Computed values

Zr3WMo2N6 [#156]
functional: PET-MAD-S 1.6 (machine-learned potential)
VRH shear modulus G: 144.5 GPa
E_VRH: 367.7 GPa
elastic constant C11: 389.0 GPa
elastic constant C12: 153.5 GPa
elastic constant C13: 212.3 GPa
elastic constant C33: 552.9 GPa

2H-SiGe
functional: PET-OMat-S (machine-learned potential)
VRH shear modulus G: 51.93 GPa
E_VRH: 125.4 GPa
E − E(Pmma): 13.68 meV/atom
Poisson's ratio (Voigt–Reuss–Hill average): 0.208
theoretical Vickers hardness (H_v, empirical model): 7.842 GPa
polycrystalline P-wave velocity: 6.078 km s⁻¹

Hg2SeTe [P-4m2]
functional: PBE
remark: doubtful
VRH shear modulus G: 11.66 GPa
E_VRH: 31.74 GPa
elastic constant C11: 58.98 GPa
elastic constant C12: 23.07 GPa
elastic constant C13: 33.16 GPa
elastic constant C33: 47.11 GPa

GeSi5 [#156]
functional: PBE
VRH shear modulus G: 62.74 GPa
E_VRH: 150.5 GPa
elastic constant C11: 174.6 GPa
elastic constant C12: 42.51 GPa
elastic constant C13: 33.40 GPa

Hf3Si3N8 [R-3m]
functional: PET-MAD-S 1.6+D3(BJ) (machine-learned potential)
VRH shear modulus G: 87.12 GPa
E_VRH: 233.3 GPa
elastic constant C11: 371.3 GPa
elastic constant C12: 193.6 GPa
elastic constant C13: 139.6 GPa
elastic constant C33: 491.2 GPa

InBPAs [#115]
functional: PET-MAD-S 1.6 (machine-learned potential)
VRH shear modulus G: 47.75 GPa
E_VRH: 122.2 GPa
elastic constant C11: 142.5 GPa
elastic constant C12: 55.75 GPa
elastic constant C13: 67.11 GPa
elastic constant C33: 174.9 GPa

InGa2N3 [#119]
functional: PET-OMat-S (machine-learned potential)
VRH shear modulus G: 83.78 GPa
E_VRH: 211.2 GPa
elastic constant C11: 280.4 GPa
elastic constant C12: 43.42 GPa
elastic constant C13: 113.8 GPa
elastic constant C33: 218.5 GPa

fcc Co
functional: CHGNet 0.3.0 (machine-learned potential)
VRH shear modulus G: 45.79 GPa
E_VRH: 122.0 GPa
elastic constant C11: 146.2 GPa
elastic constant C12: 108.3 GPa
elastic constant C44: 81.53 GPa
Poisson's ratio (Voigt–Reuss–Hill average): 0.332
experiment: Young's modulus = 199.7 GPa (β (fcc), 298 K), C11 = 225 GPa (298 K), C12 = 160 GPa (298 K), C44 = 92 GPa (298 K), Poisson's ratio = 0.337 (β (fcc), 298 K); Co (P63/mmc): shear modulus = 75 GPa

rutile TiO2
functional: MACE-MPA-0 (machine-learned potential)
VRH shear modulus G: 103.6 GPa
E_VRH: 264.8 GPa
elastic constant C11: 248.0 GPa
elastic constant C12: 166.8 GPa
elastic constant C13: 139.0 GPa
elastic constant C33: 436.9 GPa
experiment: shear modulus = 111.5 GPa (polycrystal, 298 K, density 4250 kg/m3, read from graph), Young's modulus = 282 GPa (rutile, polycrystal, 298 K), C11 = 269 GPa (rutile, 298 K), C12 = 173.3 GPa (rutile, single crystal), C13 = 146 GPa, C33 = 460 GPa (rutile, single crystal)

Ba4SbNbS8 [#12]
functional: PBE
VRH shear modulus G: 23.52 GPa
E_VRH: 60.78 GPa

InGa2Al2Sb5 [Cm]
functional: PET-MAD-S 1.6+D3(BJ) (machine-learned potential)
VRH shear modulus G: 25.80 GPa
E_VRH: 66.00 GPa
Poisson's ratio (Voigt–Reuss–Hill average): 0.279
theoretical Vickers hardness (H_v, empirical model): 3.896 GPa
polycrystalline P-wave velocity: 4.057 km s⁻¹
transverse sound velocity v_t of the polycrystalline aggregate: 2.247 km s⁻¹

rock-salt LiCl [Fm-3m]
functional: PBE
VRH shear modulus G: 20.27 GPa
E_VRH: 50.17 GPa
elastic constant C11: 51.68 GPa
elastic constant C12: 21.91 GPa
elastic constant C44: 24.93 GPa
experiment: shear modulus = 19.3 GPa, Young's modulus = 47.97 GPa (NaCl structure, polycrystal, 298 K, Voigt-Reuss-Hill average of single-crystal constants, from single-crystal elastic constants), C11 = 49.27 GPa (B1, single crystal, 298 K, adiabatic), C12 = 23.1 GPa (single crystal, 295 K), C44 = 24.95 GPa (single crystal, 300 K)

Li2ClF [#123]
functional: LDA
VRH shear modulus G: 35.63 GPa
E_VRH: 87.03 GPa
elastic constant C11: 106.5 GPa
elastic constant C12: 23.05 GPa
elastic constant C13: 24.51 GPa

GdCuSb [P63/mmc]
functional: PET-OMat-S (machine-learned potential)
VRH shear modulus G: 44.85 GPa
E_VRH: 110.8 GPa
Poisson's ratio (Voigt–Reuss–Hill average): 0.235
polycrystalline P-wave velocity: 3.934 km s⁻¹
transverse sound velocity v_t of the polycrystalline aggregate: 2.315 km s⁻¹
Θ_D (elastic): 269.9 K

In3AlAs4 [#156]
functional: PBEsol
VRH shear modulus G: 27.52 GPa
E_VRH: 71.15 GPa
elastic constant C11: 98.00 GPa
elastic constant C12: 43.40 GPa
elastic constant C13: 29.80 GPa
elastic constant C33: 112.5 GPa

RuCo3Si8 [#12]
functional: MACE-MPA-0 (machine-learned potential)
VRH shear modulus G: 36.62 GPa
E_VRH: 102.7 GPa
Poisson's ratio (Voigt–Reuss–Hill average): 0.402
polycrystalline P-wave velocity: 6.586 km s⁻¹
transverse sound velocity v_t of the polycrystalline aggregate: 2.664 km s⁻¹
Θ_D (elastic): 377.4 K

Na4MgCd [I422]
functional: PET-OMAD-S (machine-learned potential)
VRH shear modulus G: 3.78 GPa
E_VRH: 10.37 GPa
elastic constant C11: 15.01 GPa
elastic constant C12: 14.36 GPa
elastic constant C13: 8.54 GPa
elastic constant C33: 32.14 GPa

OsRu3As8 [C2/m]
functional: PBEsol
VRH shear modulus G: 118.3 GPa
E_VRH: 288.8 GPa
Poisson's ratio (Voigt–Reuss–Hill average): 0.221
polycrystalline P-wave velocity: 6.021 km s⁻¹
transverse sound velocity v_t of the polycrystalline aggregate: 3.605 km s⁻¹

CdZnSSe [#160]
functional: LDA
VRH shear modulus G: 23.44 GPa
E_VRH: 63.22 GPa
elastic constant C11: 105.8 GPa
elastic constant C12: 52.24 GPa
elastic constant C13: 47.71 GPa

ScNiP [F-43m]
functional: r2SCAN
VRH shear modulus G: 77.70 GPa
E_VRH: 196.7 GPa
elastic constant C11: 240.8 GPa
elastic constant C12: 89.71 GPa
elastic constant C44: 79.20 GPa

SiSn [#187]
functional: GFN1-xTB (tight binding)
VRH shear modulus G: 23.92 GPa
E_VRH: 64.33 GPa
elastic constant C11: 105.8 GPa
elastic constant C12: 55.77 GPa
elastic constant C13: 47.75 GPa
elastic constant C33: 108.0 GPa

MgSnN2 [#156]
functional: PBEsol+D3(BJ)
VRH shear modulus G: 54.07 GPa
E_VRH: 141.4 GPa
elastic constant C11: 208.6 GPa
elastic constant C12: 96.84 GPa
elastic constant C13: 73.82 GPa
elastic constant C33: 196.9 GPa

WMo2N3 [#164]
functional: MACE-MPA-0 (machine-learned potential)
VRH shear modulus G: 216.2 GPa
E_VRH: 556.4 GPa
elastic constant C11: 704.6 GPa
elastic constant C12: 324.8 GPa
elastic constant C13: 241.0 GPa
elastic constant C33: 900.5 GPa

ScAlGa2N4 [#6]
functional: PBE
VRH shear modulus G: 78.02 GPa
E_VRH: 202.1 GPa